Calculated properties

When NiC2N2S2 [C2/m, no. 12] is calculated with rVV10, the largest spin moment on one atom is 1.342 μB. In experiments on NiC2N2S2 (C2/m), the ordered moment is 1.75 μB (for Ni, at 1.5 K, by neutron diffraction, on a powder).